Computed values

At the PET-OMAD-S (machine-learned potential) level, monoclinic ScInN2 [P2/m, monoclinic] shows an energy of formation of -0.93 eV/atom.
At the rVV10 level, body-centered cubic sodium (-2.25% biaxial strain in the (111) plane) shows a resistivity times mean free path, ρλ (in the basal plane) of 13.27 10⁻¹⁶ Ω m², a resistivity times mean free path, ρλ (along c) of 13.29 10⁻¹⁶ Ω m² and a mean in-plane stress, positive in tension of -0.368 GPa.
At the AK13 level, rhombohedral Pb2SeTe [R-3m, rhombohedral] (+3% biaxial strain in the (0001) plane, other dimensions held) shows a calculated band gap of 1.53 eV. As measured, unstrained PbSe0.5Te0.5 (alloy, Fm-3m) has a band gap of 0.3 eV (300 K, optical gap).
At the PET-OMat-S (machine-learned potential) level, Ti3Cd2 [R-3m] (remark: without LO-TO splitting) shows a top optical phonon of 206 cm-1.
At the evGW0@r2SCAN level, triclinic SrB2SiS6 [P1, triclinic] shows a calculated smallest direct gap of 4.433 eV.
According to HISS, monoclinic In2Ga2N3Sb [Pm, monoclinic] has a density of states within about 0.4 eV of the Fermi level of 0.081 states/eV per atom.
At the r2SCAN+D3(BJ) level, triclinic Al4TeSe3At4 [P1, triclinic] shows a volume of 35.1 Å³/atom.
At the PBEsol+SOC level, cubic TiCu2Ga [Fm-3m, cubic] shows a calculated band gap of 0.00 eV.
According to HSE06, rhombohedral Sn4Se3Te [R-3m, rhombohedral] (-0.75% biaxial strain in the (0001) plane) has a calculated band gap of 0.00 eV.
At the r²SCAN level, orthorhombic AgInSTe [I212121, orthorhombic] shows an energy of formation of -0.45 eV/atom.
At the SCAN+rVV10 level, hexagonal SiGe [P-6m2, hexagonal] (+2.4% shear strain between [0001] and [11-20]) shows a calculated band gap of 0.57 eV. Experiment gives Si0.5Ge0.5 (alloy, amorphous) an optical gap of 1.45 eV (film, hydrogenated a-Si,Ge:H, about 50 at.% Ge, glow discharge, Tauc plot).
According to r²SCAN, trigonal Nb2Ru [P-3m1, trigonal] has a volume of 16.4 Å³/atom.
According to r²SCAN, Zr4Ag [I4/mmm] has a calculated band gap of 0.00 eV.
According to PET-MAD-S 1.6 (machine-learned potential), rhombohedral Al4GaPAs4 [R3m, rhombohedral] has a lowest optical phonon at the zone centre (negative if imaginary) of 49.43 cm⁻¹.
At the LDA level, tetragonal Ba2CoAuN [P4/mmm, tetragonal] shows an energy of formation of -0.70 eV/atom.
At the HSE06 level, Ag4CaAs2 [R-3m] shows a density of states within about 0.2 eV of the Fermi level of 0.048 states/eV per atom.
According to r²SCAN, rhombohedral V3Mo2 [R-3m, rhombohedral] has a lattice constant a of 4.240 Å, a lattice constant c of 13.60 Å, a density of 8.109 g/cm³, a mean distance to the nearest neighbour of 2.595 Å, a shortest distance from Mo to its first shell of neighbours of 2.589 Å and a longest distance from Mo to its first shell of neighbours of 2.711 Å.
According to rev-vdW-DF2, monoclinic Cd5ZnSe4Te2 [Cm, monoclinic] has a volume of 30.8 Å³/atom.
According to HSE06, Al3GaN3As [Cm] has an energy of mixing from Ga4N3As and Al4N3As in the Cm structure of -28.89 meV/atom.
According to r²SCAN, rhombohedral RbOsF6 [R-3, rhombohedral] (on the lattice of KOsF6) has a net moment of 0.38 μB/atom.
At the HSE06 level, rhombohedral tin nitride [R-3m, rhombohedral] shows a calculated smallest direct gap of 0.988 eV. When Sn3N4 (γ, spinel, Fd-3m) is measured, the band gap is 1.55 eV.
According to PET-MAD-S 1.6+D3(BJ) (machine-learned potential), Al2PAs [P-4m2] (at 4 GPa) has a volume of 20.4 Å³/atom.
At the r²SCAN level, tetragonal Ru3LiSi2 [P4/mmm, tetragonal] (on the lattice of Ru3ZnSi2) shows a density of states within about 0.2 eV of the Fermi level of 0.678 states/eV per atom, a Drude plasma energy (mean over directions) of 6.515 eV, a Drude plasma energy (in the basal plane) of 7.523 eV, a Drude plasma energy (along c) of 3.764 eV, a resistivity times mean free path, ρλ (mean over directions) of 7.667 10⁻¹⁶ Ω m² and a resistivity times mean free path, ρλ (in the basal plane) of 5.988 10⁻¹⁶ Ω m².
At the r²SCAN level, orthorhombic ScIn2Ga2N5 [Imm2, orthorhombic] shows a lowest optical phonon at the zone centre (negative if imaginary) of 81.40 cm⁻¹, a mean lattice thermal conductivity at 300 K of 48.02 W/(m K) and a mean lattice thermal conductivity at 300 K with a single isotope of each element of 49.52 W/(m K).